Computed values

Calculations on Sr3NiCu2 in P-3m1, no. 164 with DFT-r2SCAN (remark: the magnetic order is undecided) yield a max. atomic moment of 0.33 μB, a magnetization of 0.01 T, an absolute value of the spin polarization at E_F of 10 % and an E(lowest non-FM order) − E(FM) of 1 meV per magnetic atom. With RPA on RPBE's orbitals, for r²SCAN+rVV10's lowest face, we obtain for PtTlPb in P4/nmm a γ_RPA of 0.71 J/m². With r²SCAN+rVV10, we obtain for ordered Hg0.8Zn0.2Te in R3m, no. 160 a ΔE_f of -0.2 eV per atom. With DFT-r2SCAN, we obtain for Ru4ZnSi3 in P4/mmm, no. 123 a ΔE_f of -0.5 eV per atom. Calculations on K2Nb6P3S6 in P-62m, no. 189 with DFT-r2SCAN yield an incompressibility of 83 GPa. With DFT-r2SCAN, we obtain for Sr3SnSeS3 in Cm, no. 8 a magnetic moment per atom of 0.0 μB per atom. Calculations on Sr2Ca3V3O13 (0001) in P63/m, no. 176 with DFT-r2SCAN yield a r2SCAN E_ads(CH4, molecular) of -0.18 eV. Calculations on PaGe2 in Cmcm, no. 63 with DFT-r2SCAN yield a magnetic moment per atom of 0.0 μB per atom. With a Pourbaix diagram (r²SCAN, with tabulated energies of ions and oxides), we obtain for Ru14B9 in P-6, no. 174 (pH: 7) a ΔG_pbx (pH 7, 0 V) of 0.95 eV per atom, an atomic fraction lost to dissolution or gas evolution at pH 7 and 0 V (excluding O and H) of 39 % and a PBR based on oxygen-containing solid products (pH 7, 0 V) of 0.0. With DFT-r2SCAN, we obtain for Zr5Ge2 (11-1) in C2/c, no. 15 a surface energy σ of 1.8 J/m². With DFT-r2SCAN, we obtain for Al2VO5 in Cmcm, no. 63 a shear modulus of 109 GPa and a modulus of elasticity of 279 GPa. With DFT-r2SCAN, we obtain for Ti2TaGa2C2 in P-3m1, no. 164 an incompressibility of 156 GPa. Calculations on W3Ni4Pt2 in Cmcm with DFT-r2SCAN yield an incompressibility of 289 GPa. With r²SCAN+rVV10, we obtain for the (0001) surface of AlSbO3 in R-3 an ionization energy (IE) calculated with a semilocal XC functional of 5.24 eV and an electron affinity χ from a semilocal functional of 2.11 eV. Calculations on TiSi2N4 in P-3m1, no. 164 with DFT-r2SCAN yield a shear modulus of 79 GPa and a modulus of elasticity of 189 GPa. Calculations on MnP-type RhAs with r²SCAN+rVV10 yield a magnetic moment per atom of 0.0 μB per atom. With r²SCAN+rVV10, we obtain for Si16S31 in P1, no. 1 a magnetic moment per atom of 0.0 μB per atom. With r²SCAN+rVV10, we obtain for Ba2ThSn2P4 in P-3m1, no. 164 a density of 5.64 g/cm³, an energy relative to competing phases of 24 meV/atom and an atomisation energy per atom of 4.59 eV per atom. With DFT-HSE06, we obtain for Sr7Sn23Sb2O32 in P1 a ΔE_f of -1.6 eV per atom. Calculations on Hf2TaC3 in P-3m1 with DFT-r2SCAN yield a density of 13.27 g/cm³, an energy relative to competing phases of 3 meV/atom, an atomisation energy per atom of 8.24 eV per atom and a DOS at the Fermi level of 0.21 per eV per atom. Calculations on VO[BO2F(OH)] in P212121, no. 19 with r²SCAN+U+rVV10 yield a V/N of 10 A^3/atom. Calculations on monoclinic CaC2-III with DFT-HSE06 yield a calculated E_g of 3.6 eV. Calculations on AuSc15Ge8Se32 in C2/m with r²SCAN+rVV10 yield a ΔE_f of -1.3 eV per atom. With r²SCAN+rVV10, we obtain for CsY2Te3 (01-13) in P-3m1, no. 164 a vacuum work function of 2.4 eV.